Simulation summary

C15 Pt2La (Fd-3m)
functional: DFT (LDA)
electronic density of states near the Fermi level (within about 0.2 eV): 0.371 states/eV per atom

NbRuRhAl (P4mm)
functional: DFT-PBEsol
frequency of the lowest Γ-point optical mode (negative values denote imaginary frequencies): 135.0 cm^-1

ordered Si0.5Sn0.5 (Imm2)
functional: PET-MAD-S 1.6 (machine-learned potential)
formation energy per atom: 0.2 eV per atom

hexagonal close-packed magnesium metal
functional: MEAM (force field)
atomic volume: 23 Å3/atom
lab value: volume = 23.79 Å³/atom (diffraction)

fluorite-type mercury(II) fluoride, -0.8% uniaxial strain along [111]
functional: HSE06@PBE
computed minimum direct band gap: 2.935 eV

wurtzite zinc telluride (P63mc), at 6 GPa
functional: PBEsol+D3(BJ)+SOC
electron effective mass m*: 0.19 m₀
lab value: ZnTe (F-43m) at ambient pressure: electron mass = 0.124 m_e (conduction band edge)

zinc-blende gallium(III) phosphide (F-43m)
functional: DFT-PBEsol
electron effective mass m*: 0.30 m₀
lab value: electron mass = 0.35 m_e (298 K)

rock-salt silver(I) bromide (Fm-3m)
functional: MACE-MPA-0 (machine-learned potential)
atomic volume: 25 Å3/atom
lab value: volume = 24.07 Å³/atom (diffraction)

rock-salt ScN (Fm-3m)
functional: DFT-PBEsol
atomic volume: 11 Å3/atom
lab value: volume = 10.94 Å³/atom (diffraction)

rutile-type osmium(IV) oxide, at 7.5 GPa
functional: DFT-PBEsol
atomic volume: 10 Å3/atom
lab value: OsO2 (P42/mnm) at ambient pressure: volume = 10.75 Å³/atom (diffraction)

WCo2Al (P4/mmm)
functional: DFT-PBE
electronic density of states near the Fermi level (within about 0.2 eV): 0.446 states/eV per atom
average electron speed at the Fermi level: 3.927 10⁵ m/s

vanadium aluminium carbide MAX phase (P63/mmc), at 9 GPa
functional: DFT-PBEsol
relative change in volume ΔV/V_0: -4.315 %

La2BiSb (P4/mmm)
functional: DFT-PBEsol
VRH shear modulus G: 29.64 GPa
VRH Young's modulus: 75.41 GPa
frequency of the highest optical mode at Γ in the computed cell: 129.7 cm^-1
excess enthalpy over a mechanical mixture of Fm-3m LaSb and Fm-3m LaBi: 3.104 meV atom⁻¹
Poisson's ratio (Voigt–Reuss–Hill average): 0.272
v_L (polycrystal): 3.588 km/s

CaRh2P2 (I4/mmm), on the lattice of BaRh2P2
functional: DFT-PBE
computed bandgap: 0.0 eV

ordered In0.5Al0.5Sb (P-4m2)
functional: DFT-PBEsol
theoretical density: 5.026 g/cm³
average nearest-neighbor distance: 2.716 Å
cell length a: 4.484 Å
lattice constant c: 6.332 Å
mean In-site bond distance (CN = 4): 2.805 Å

RbScS2 (R-3m)
functional: DFT-PBEsol
formation energy per atom: -1.8 eV per atom

rock-salt barium sulphide (Fm-3m), +2.4% biaxial strain in the (001) plane
functional: DFT-PBE
computed minimum direct band gap: 2.355 eV
lab value: unstrained BaS (NaCl structure, Fm-3m): smallest direct gap = 3.94 eV (2 K, at X)

elemental bismuth (Im-3m)
functional: rSCAN
electronic density of states near the Fermi level (within about 0.4 eV): 0.616 states/eV per atom

LuAg2 (I4/mmm)
functional: DFT-PBE
atomic volume: 21 Å3/atom

thallium bismuth disulfide (R-3m), at 4 GPa
functional: DFT-HSE06
computed bandgap: 0.3 eV
lab value: TlBiS2 (R-3m) at ambient pressure: band gap = 0.4 eV

L11 PtCu (R-3m), +4.5% uniaxial strain along [0001], other dimensions held
functional: EAM (force field)
remark: without LO-TO splitting
top zone-centre optical mode: 210 cm^-1

MoTaC2 (P-3m1)
functional: PET-OMat-S (machine-learned potential)
compression modulus: 295 GPa

ordered Mg0.5Zn0.5Se (R-3m), +1.12% shear strain between [11-20] and [0001]
functional: DFT-r2SCAN
average nearest-neighbor distance: 2.665 Å
shortest Se nearest-neighbour distance: 2.645 Å
longest Se bond length in the first coordination shell: 2.727 Å

hexagonal diamond elemental silicon, at 2 GPa
functional: HSE06@PBE
computed bandgap: 0.9 eV
lab value: Si (4-layer polytype, P63/mmc) at ambient pressure: band gap = 1.2 eV (optical transmission)